* (100)-oriented Pt4Cu5 surface (I4/mmm, no. 139), 3.9 Å slab: r2SCAN meta-GGA surface energy per unit area 2.07 J/m^2
* (010)-oriented Sc6Zn5Sn surface (Cmmm, no. 65), 7.1 Å slab: DFT-LDA DOS near EF (about ±0.2 eV) 1.011 states/eV per atom
* CsRbCdHgSb2 (P3m1, no. 156), substitutional gallium on the mercury site, substituted fraction x = 1/4: r2SCAN meta-GGA a-axis lattice constant 4.844 Å, c 11.47 Å, mean distance between the dopant and its 3 nearest neighbours 2.747 Å, volume change per atom -0.578 %
* (110)-oriented Mg3Au2In surface (Pmc2_1, no. 26), 7.9 Å slab: r2SCAN meta-GGA E_vac − EF 3.90 eV
* (001)-oriented Sr8Ca surface (I4/mmm, no. 139), 8.8 Å slab: r2SCAN meta-GGA calculated bandgap 0.00 eV
* tetragonal scheelite BVO (I4_1/a, no. 88), substitutional hafnium on the vanadium site, substituted fraction x = 1/4: r²SCAN+rVV10 (remark: doubtful: it includes the strain energy of another functional's geometry) energy of substitution -0.92 eV
* Hf4GaAsN2 (P-6m2, no. 187), neutral gallium antisite on the hafnium site (site 2 of 2), supercell size: 32 atoms, reference: pure elements: HSE06 hybrid DFT (remark: doubtful: it includes the strain energy of another functional's geometry) E_f 3.33 eV
* CdHgZn3Se5 (Cm): HSE06 hybrid DFT calculated bandgap 1.20 eV
* (100)-oriented YIrSi3 surface (I4mm, no. 107), 4.2 Å slab: MS-PBEl DOS near EF (about ±0.2 eV) 0.568 states/eV per atom
* HfZrSe3 (R-3, no. 148): PET-MAD-S 1.6 (machine-learned potential) heat of formation -1.52 eV/atom
* LaBiAl2O6 (Imm2, no. 44): HSE06 hybrid DFT calculated largest energy gap near the Fermi level 4.781 eV, calculated electronic gap between occupied and empty levels 4.781 eV
* 1T-niobium ditelluride, isolated sheet, 2 ML: r²SCAN+D3(BJ) DOS near EF (about ±0.2 eV) 0.599 states/eV per atom
* (100)-oriented Tl2PtCl5Br surface (I4mm, no. 107), 6.9 Å slab: DFT-LDA EA 5.34 eV
* (11-20)-oriented K3Cl2I surface (P-3m1, no. 164), 6.9 Å slab: r2SCAN meta-GGA ionization potential 5.40 eV
* TaTi2O6 (P42/mnm): DFT (PBEsol) calculated bandgap 0.00 eV
* MgAgAs-type TiPtGe, substitutional molybdenum on the platinum site, substituted fraction x = 1/8: HSE06 hybrid DFT calculated largest energy gap near the Fermi level 0.283 eV, calculated electronic gap between occupied and empty levels 0.000 eV, cell spin magnetic moment 3.999 Bohr magnetons, highest spin moment of any atom 0.797 Bohr magnetons
* Sc2Ir6B (Fm-3m, no. 225), substitutional yttrium on the scandium site, substituted fraction x = 1/8: optB88-vdW (remark: doubtful) DOS near EF (about ±0.4 eV) 0.471 states/eV per atom
* Ti4TaV3C4 (R3m), neutral C vacancy (next to 3 Ti and 3 V), 24-atom cell: r²SCAN+SOC (remark: doubtful: the average over energy may be far from the value at the Fermi level itself, and can even change the other way) DOS near EF (about ±0.4 eV) 0.802 states/eV per atom
* (11-20)-oriented Hf2ZrTiN4 surface (P3m1, no. 156), 7.7 Å slab: rev-vdW-DF2 calculated bandgap 0.00 eV
* gallium(III) sulfide (I4_1md, no. 109): SevenNet-0 (machine-learned potential) volume per atom 25.6 Å³ per atom; vs measured: Ga2S3 (Cc): volume = 21.34 Å³/atom (294 K, diffraction)
* (001)-oriented Pt6AuCu5 surface (Immm, no. 71), 11.6 Å slab: r2SCAN meta-GGA nearest-neighbor distance averaged over all atoms 2.612 Å, separation of the film's two opposite outermost atomic planes 9.786 Å, minimum interatomic distance 2.567 Å
* LaPd7 (Fm-3m, no. 225), neutral lanthanum self-interstitial, supercell of 32 atoms, under palladium-rich conditions: DFT (PBEsol) (remark: doubtful) E_f 5.85 eV
* B8N3P4As (Pmm2, no. 25), neutral boron vacancy (site 2 of 6), 64-atom supercell: r2SCAN meta-GGA calculated largest energy gap near the Fermi level 0.519 eV, calculated electronic gap between occupied and empty levels 0.000 eV
* MgAg2GeS4 (I-4, no. 82): r²SCAN+rVV10 heat of formation -0.70 eV/atom
* Sb2SSeI2 (Pm, no. 6): rVV10 calculated bandgap 0.80 eV
* ordered Cd0.4Zn0.6S (Cm, no. 8): SevenNet-l3i5 (machine-learned potential) volume per atom 22.4 Å³ per atom
* La5P4S (I4/mmm, no. 139): SevenNet-0 (machine-learned potential) bulk elastic modulus 70 GPa
* Co2HfSi2 (I4/mmm, no. 139), substitutional iridium on the cobalt site, substituted fraction x = 1/10: r2SCAN meta-GGA energy of substitution -0.45 eV
* Ag2Cu3 (P4/mmm, no. 123): r2SCAN meta-GGA a-axis lattice constant 2.826 Å, c 17.29 Å, mass density 9.772 g cm⁻³, nearest-neighbor distance averaged over all atoms 2.581 Å, minimum interatomic distance 2.466 Å
* Cd5ZnSe6 (P1, no. 1): HSE06 hybrid DFT a-axis lattice constant 4.285 Å, unit-cell parameter b 7.009 Å, c 11.38 Å
* HfZr2CN2 (I4/mmm), (110) surface, 11.4 Å film: r2SCAN meta-GGA DOS near EF (about ±0.2 eV) 0.255 states/eV per atom
* B2 TiCo (Pm-3m), Ag substituting for Ti, 12.5% Ag: r2SCAN meta-GGA (remark: doubtful) DOS near EF (about ±0.4 eV) 0.524 states/eV per atom, spin polarization near the Fermi level 51.52 %, cell spin magnetic moment 4.797 Bohr magnetons, highest spin moment of any atom 1.246 Bohr magnetons